Calculated properties

According to DFT (PBEsol), cubic perovskite CsPbBr₃ (+1% uniaxial strain along [110]) has a mean atomic volume of 40.8 Å³/atom. As measured, unstrained CsPbBr3 (Pm-3m) has a volume of 40.45 Å³/atom (diffraction).